Calculated properties

orthorhombic germanium monosulfide (Pnma, no. 62), 2D sheet, 2 layers thick by LDA -> EA 3.90 eV [measured: GeS (Pnma): electron affinity = 4.11 eV (photoemission ionisation energy minus band gap)]